Computed values

strontium ruthenium iron germanide SrRuFeGe2 (I-4m2, #119), Ga substituting for Ge (Ga_Ge), dopant: Ga, 25% by DFT-r2SCAN => DOS within ~0.4 eV of E$_{F}$ 0.485 states/eV per atom, spin polarization ratio near the Fermi energy -18.95 %, net μ$_{spin}$ per cell 4.524 μB, maximum site-projected spin moment 2.531 μB
Ni$_{6}$Rh$_{3}$Co$_{3}$Zr$_{4}$ (Fmmm) by PET-OMat-S (machine-learned potential) => G$_{Hill}$ 86.09 GPa, E$_{VRH}$ 221.8 GPa, maximum zone-centre vibrational frequency of the computational cell 246.8 1/cm, Zr$_{2}$Rh$_{3}$Ni$_{3}$–Zr$_{2}$Co$_{3}$Ni$_{3}$ mixing energy (Pmmm endmembers as reference) 9.443 meV atom⁻¹, Poisson's ratio (Hill) 0.288, isotropic aggregate V$_{P}$ 5.643 km/s
BSe (R3m), sheet, 1 layer by r2SCAN+D3(BJ) => IP 5.85 eV
Al$_{8}$C$_{3}$N$_{4}$ (R-3m), Cl incorporated on the N sublattice (site 2 of 2), 1-in-12 replacement by DFT-r2SCAN => DOS within ~0.4 eV of E$_{F}$ 0.101 states/eV per atom
marrite (PbAgAsS$_{3}$) by DFT-HSE06 => theoretical VBM–CBM gap 2.10 eV
vanadyl molybdate (VMoO$_{5}$) (P4/n), Ta incorporated on the Mo sublattice, 1-in-4 replacement by DFT-PBEsol => ΔE$_{sub}$ -2.61 eV
Pd$_{2}$ScMg$_{2}$ (0001) surface (P-3m1), 11.0 Å thick film by TM (remark: doubtful: it includes the strain energy of another functional's geometry) => surface energy σ 0.93 J m-2
Ni$_{6}$Pt$_{6}$CoFe (Cm) by DFT-PBEsol => net magnetic moment μ 0.73 μ_B/atom
WNi4 (I4/m) by SevenNet-l3i5 (machine-learned potential) => cell volume per atom 11.7 A^3/atom; vs lab value: volume = 11.67 Å³/atom (diffraction)
YbLaSeS$_{2}$ (Cmc2$_{1}$) by DFT-PBEsol => cell volume per atom 23.8 A^3/atom
Zn$_{3}$Cd$_{2}$MgTe$_{6}$ (Pm), Hg incorporated on the Zn sublattice (site 3 of 3), 1-in-12 replacement by r2SCAN+D4 (remark: doubtful: it includes the strain energy of another functional's geometry) => ΔE$_{sub}$ 0.65 eV
Ti$_{2}$LaKO$_{6}$ (P4/mmm), N incorporated on the O sublattice (site 2 of 3), N doping level: 16.7% by DFT-PBEsol => theoretical width of the largest electronic gap close to E$_{F}$ 0.823 eV, theoretical electronic gap between occupied and empty levels 0.000 eV
copper germanate (CuGeO$_{3}$) (P2$_{1}$/c), (010) facet, 10.1 Å thick film by DFT-HSE06 => IP 8.07 eV
Sn$_{4}$S$_{2}$OSe$_{3}$Te$_{2}$ (Pm) by DFT-PBEsol (remark: doubtful: it includes the strain energy of another functional's geometry) => formation enthalpy -0.30 eV atom⁻¹
Mo$_{2}$V (001) surface (P2$_{1}$/m), 14.9 Å thick film by HISS (remark: doubtful: it includes the strain energy of another functional's geometry) => surface energy σ 3.29 J m-2
V2MnPd8, (100) film, about 13 Å thick (on the ordered crystal's own axes), with Ag for the outermost Pd by DFT-HSE06 => DOS within ~0.2 eV of E$_{F}$ 0.295 states/eV per atom, spin polarization ratio near the Fermi energy 5.72 %, maximum site-projected spin moment 4.478 μB